Calculated properties

With r2SCAN meta-GGA, we obtain for a (011̄2) slab of Hf2 Ta1 W3 (space group #164) a work function of 4.7 eV.
Calculations on Ag1 F2 Tl1 (space group #166) with r2SCAN meta-GGA yield an electronic permittivity by r2SCAN of 4.37.
With HSE06 hybrid DFT, we obtain for β-oxovanadium(V) phosphate a calculated least direct gap of 3.36 eV.
With HSE06 hybrid DFT, we obtain for F9 O6 Rb5 Ti4 (space group #8) a volume of 15 Å³ per atom.
With r2SCAN meta-GGA, we obtain for NaSr3CdAsS3 (space group R3m) a calculated band gap of 1.6 eV.
Calculations on WZ gallium monoarsenide with SCAN yield a density of 5.29 g/cm³. Experiment gives GaAs (zincblende, F-43m) a density of 5.32 g/cm³ (300 K).
With r2SCAN meta-GGA, we obtain for Al2 Fe1 Ni1 (space group #123) a largest atomic moment of 1.75 μB, a magnetisation of 0.00 T, a size of the spin polarisation at Fermi level of 0.00 % and a lead of parallel spins over the best other order of -140 meV per magnetic atom.
Calculations on scandium orthoaluminate (ScAlO₃) (space group #194) with HSE06 hybrid DFT yield a calculated least direct gap of 6.29 eV.
With r2SCAN meta-GGA, we obtain for Ba20O19(O2) (space group I4/m) a shear modulus of 37 GPa and a Young's modulus of 94 GPa.
Calculations on O5 Sn2 W1 (space group #12) with HSE06 hybrid DFT yield a calculated band gap of 3.2 eV.
With HSE06 hybrid DFT, we obtain for Mo1 O7 Te2 (space group #14) a calculated band gap of 4.0 eV.
With r2SCAN meta-GGA, we obtain for a (011) slab of Ru1 Sb1 Te1 (space group #62) a surface energy of 0.6 J/m².
With an estimate of Ce³⁺'s light (r²SCAN+U ΔSCF and a learned potential's force constants), we obtain for strontium lutetium oxide (SrLu₂O₄) (space group #62) (site: Sr) an estimated Stokes shift of Ce³⁺ of 0.26 eV and an estimated width of each of Ce³⁺'s two emission bands at 300 K of 203 meV.
Calculations on Ga9 Na7 S16 (space group #1) with r²SCAN+rVV10 yield a shear modulus of 18 GPa and a Young's modulus of 47 GPa.
Calculations on Ge11 S2 (space group #63) with HSE06 hybrid DFT yield a formation energy of -0.1 eV per atom.
Calculations on Tl2Se (space group P63/mmc) with r²SCAN+rVV10 yield a formation energy of -0.4 eV per atom. In the lab, Tl2Se (tetragonal, P4/n) shows a formation enthalpy of -93.3 kJ/mol, or -0.322 eV/atom (298 K).
Calculations on Co1 Rb2 Se2 (space group #72) with r²SCAN+rVV10 yield a density of 4.16 g/cm³, an energy above competing phases of -49 meV/atom and a cohesive energy of 3.40 eV/atom.
With r2SCAN meta-GGA, we obtain for Y3Sc2Pt3 (space group P63/mcm) a bulk modulus of 89 GPa.
Calculations on KTaTe2 (space group P63/mmc) with r²SCAN+rVV10 yield a bulk modulus of 52 GPa.
Calculations on the (001) surface of AgHgCdTe3 (space group C2/m) with r2SCAN meta-GGA yield a work function of 6.2 eV.
With r²SCAN+rVV10, we obtain for Bi1 Li1 Na1 Sb1 Se4 (space group #10) a bulk modulus of 42 GPa.
With r2SCAN meta-GGA, we obtain for a neutral missing Te atom in Cs2 Mo3 Te4 (space group #221) (tellurium-rich environment) a formation energy of 3.0 eV.
With r2SCAN meta-GGA, we obtain for a (112̄) slab of C2 Lu1 O4 Ti4 (space group #10) a work function of 2.6 eV.
Calculations on K4Ba4Bi4HfSn3O24 (space group Fmmm) with r2SCAN meta-GGA yield a bulk modulus of 137 GPa.
Calculations on a (101̄) slab of Bi1 F3 In2 O3 (space group #2) with r2SCAN meta-GGA yield a surface energy of 0.7 J/m².
Calculations on a neutral missing O atom in Hf1 Ir3 La4 O14 (space group #166) with r2SCAN meta-GGA yield a change of the net moment by a vacancy of 0.32 μB.
With r²SCAN+rVV10, we obtain for La1 Sc1 Se3 (space group #63) (treated as non-magnetic) a volume of 25 Å³ per atom.
Calculations on H10 Mg1 Rb2 Si2 Zn2 (space group #2) with r²SCANh yield a formation energy of -0.2 eV per atom.
Calculations on titanium aluminium carbide 312 (Ti₃AlC₂) (space group #194) with HSE06 hybrid DFT yield a calculated band gap of 0.0 eV. Measurements on it find a band gap of 0 eV (MAX phase, a metal, no gap).
With r2SCAN meta-GGA, we obtain for Mg39 O40 Pb1 (space group #12) a formation energy of -2.9 eV per atom.
Calculations on Al8 Mo63 Rh9 (space group #123) with r2SCAN meta-GGA yield a density of 9.79 g/cm³, an energy above competing phases of 56 meV/atom, a cohesive energy of 5.59 eV/atom and a states at Fermi level of 0.54 per eV per atom.
Calculations on Co2 Ga1 Ge1 Sc4 (space group #123) with r2SCAN meta-GGA yield a net magnetic moment of 0.3 μB per atom.